DFT-LDA run on 3R-MoS2 in R3m, -0.75% biaxial strain in the (0001) plane finished: volume = 16.7 Å^3/atom; vs experimental value: unstrained MoS2 (R3m): volume 17.68 Å³/atom (diffraction)
GGA-PBEsol run on Ga2Al2N3As in Pm finished: density of states N(E) averaged over approximately EF ± 0.2 eV = 0.067 states/eV per atom
MACE-MPA-0 (machine-learned potential) run on tetragonal CdSn3O4 in P4/mmm finished: volume = 16.7 Å^3/atom
HSE06@PBE run on rhombohedral BaZnF4 in R-3m, under an applied pressure of 5 GPa finished: theoretical electronic band gap = 6.21 eV